When Mn2FeAl [Imm2] is calculated with r²SCAN, the formation energy is -0.2 eV/atom. We ran HSE06 on Cu8Ti15SbO40 [P1] and found that its volume is 11 Å³/atom. We ran r²SCAN on the (210) surface of Sc2Au [Pnma] and found that its work function is 3.7 eV. We ran r²SCAN on the (100) surface of MgSc16Ge7Se32 [P-43m] and found that its surface energy is 0.4 J/m2. We ran r²SCAN on FeHf7Zr8O32 [I-42m] and found that its density is 7.83 g/cm³, its energy above competing phases is 58 meV/atom and its cohesive energy is 7.43 eV/atom. We ran r²SCAN on NaAu2Si [Pnma] and found that its formation energy is -0.3 eV/atom. When the (100) surface of Fe7Ni [Im-3m] is calculated with r²SCAN (remark: on the Fe3Ni side of (100), with the saddle 0.16 eV below the gas), the barrier to splitting gaseous H2O in r2SCAN is 0.00 eV. We ran r²SCAN on Pt4Cu3Ge [P4/mmm] and found that its magnetic moment is 0.0 μB/atom. We ran r²SCAN+rVV10 on V3MoO4(AsO4)4 [P2] and found that its density is 4.46 g/cm³, its energy above competing phases is 9 meV/atom and its cohesive energy is 5.07 eV/atom. When the (1-11) surface of Bi24RhSb7S48 [P1] is calculated with r²SCAN+rVV10, the surface energy is 0.4 J/m2. When Ba11Sb10 [Immm] (element: Sb, temperature: 1000, vacancies: 2) is calculated with PET-MAD, by classical dynamics, the activation energy of Sb's diffusion with 2% of its sites empty, in dynamics under a universal potential is 2.01 eV. We ran HSE06 on Lu2ZrO5 [Cmcm] and found that its theoretical band gap is 5.8 eV. When the (01-18) surface of Mg3Ag4In [R-3m] is calculated with r²SCAN, the surface energy is 0.8 J/m2. We ran r²SCAN on MgGa2GeN4 [I-42m] and found that its density is 5.25 g/cm³, its energy above competing phases is 23 meV/atom and its cohesive energy is 4.45 eV/atom. We ran r²SCAN+rVV10 on Ba12Pd5Cu [C2/m] and found that its bulk modulus is 13 GPa. We ran r²SCAN on GdHgCd2 [Cmcm] and found that its density is 10.23 g/cm³, its energy above competing phases is 6 meV/atom, its cohesive energy is 2.02 eV/atom and its states at Fermi level is 0.48 per eV per atom. We ran HSE06 on CuC3N7H2 [P2_1/c] and found that its theoretical least direct gap is 3.64 eV. When Y2Zr2N3 [R-3m] is calculated with r²SCAN, the volume is 15 Å³/atom. We ran r²SCAN on YNiGa [Pnma] and found that its shear modulus is 31 GPa and its Young's modulus is 83 GPa. We ran r²SCAN on V2P5O16 [P2/c] and found that its volume is 14 Å³/atom. When Mn3Co4Al [Im-3m] is calculated with r²SCAN, from the Fermi surface, the mean plasma frequency is 4.04 eV. When ZnGeAsP [Cc] is calculated with r²SCAN, the theoretical band gap is 1.1 eV. When ScGeTe3 [P-31m] is calculated with HSE06, the theoretical least direct gap is 1.46 eV and the theoretical band gap with spin-orbit coupling is 0.74 eV. Measurements on SrAl2O4 (P21) find a band gap of 6.5 eV. When hexagonal strontium aluminate [P6_322] is calculated with HSE06, the theoretical least direct gap is 5.40 eV.